Calculated properties

Al$_{2}$SrZn$_{2}$ in Fmmm by r²SCAN → volume 20 Å³/atom
ordered MoSn$_{1.5}$Si$_{0.5}$ in Fmm2 by HSEsol → calculated band gap 0.0 eV
AlScZn$_{2}$ in P4/mmm by r²SCAN → density 5.083 g/cm³, mean distance to the nearest neighbour 2.855 Å, lattice constant a 4.061 Å, lattice constant c 4.016 Å, mean distance from the Al site to its 12 nearest neighbours 2.861 Å
CaCu$_{2}$Zn$_{3}$ in P6/mmm by PBEsol → density of states within about 0.2 eV of the Fermi level 0.422 states/eV per atom, Drude plasma energy (mean over directions) 6.671 eV, Drude plasma energy (in the basal plane) 6.006 eV, Drude plasma energy (along c) 7.832 eV, resistivity times mean free path, ρλ (mean over directions) 10.09 10⁻¹⁶ Ω m², resistivity times mean free path, ρλ (in the basal plane) 12.23 10⁻¹⁶ Ω m²
Cu$_{2}$RbS$_{4}$V in Ama2, sheared by +6.75% between the [100] and [010] axes by r²SCAN → energy relative to the unstrained cell 1.822 meV/atom, shear stress 0.394 GPa
ordered ZnTe$_{0.75}$Se$_{0.25}$ in Amm2 by BEEF-vdW → mean electron effective mass 0.09 m_e
ordered Sc$_{0.4}$In$_{0.4}$Al$_{0.2}$N in R3m, cell parameters taken from Sc$_{2}$Ga$_{2}$AlN$_{5}$ by PBEsol → static dielectric constant 24
stannite-type Cu₂HgSnTe₄ by r²SCAN → lowest optical phonon at the zone centre (negative if imaginary) 36.23 cm⁻¹, lattice thermal conductivity along the c axis at 300 K 2.098 W/(m K), mean lattice thermal conductivity at 300 K with a single isotope of each element 2.524 W/(m K); vs experiment: thermal conductivity 1.1 W/(m K) (295 K, less the electrons' part, lattice part)
1T-vanadium(IV) telluride, (0001)-plane biaxial strain: -4.5%, cell clamped out of plane by HSE06+D3(BJ) → calculated band gap 0.0 eV
ordered BeZn$_{1.5}$Cd$_{0.5}$Se$_{1.5}$S$_{0.5}$Te in P1 by PET-MAD-S 1.6+D3(BJ) (machine-learned potential) → transverse speed of sound in a polycrystal 2.438 km/s, elastic Debye temperature 286.9 K
CoIrNb$_{2}$Si$_{4}$Zr$_{2}$ in C222 by PBEsol → lowest optical phonon at the zone centre (negative if imaginary) 34.69 cm⁻¹
FeNi$_{4}$ in Immm, biaxial ε$_{∥}$ = +1.5%, (100) plane by PBEsol (remark: without LO-TO splitting) → highest zone-center phonon frequency 265 cm-1
ordered Ti$_{0.5}$Zr$_{0.5}$WN$_{2}$ in Amm2 by r²SCAN → density 11.13 g/cm³, mean distance to the nearest neighbour 2.139 Å, lattice constant a 2.902 Å, lattice constant b 5.713 Å, lattice constant c 10.13 Å, mean distance from the Zr site to its 6 nearest neighbours 2.269 Å
Ag$_{2}$BaSe$_{2}$ in P$\bar{3}$m1 by vdW-DF2 (remark: without LO-TO splitting) → highest zone-center phonon frequency 136 cm-1
Ag2LaAs2 in P-3m1, on the lattice of Mg2LaAs2 by PBEsol → density of states within about 0.2 eV of the Fermi level 0.605 states/eV per atom, Drude plasma energy (mean over directions) 4.002 eV, Drude plasma energy (in the basal plane) 4.054 eV, Drude plasma energy (along c) 3.896 eV, resistivity times mean free path, ρλ (mean over directions) 15.83 10⁻¹⁶ Ω m², resistivity times mean free path, ρλ (in the basal plane) 15.90 10⁻¹⁶ Ω m²
MgO$_{4}$Y$_{2}$ in Cmcm by MACE-MPA-0 (machine-learned potential) → formation energy -3.2 eV/atom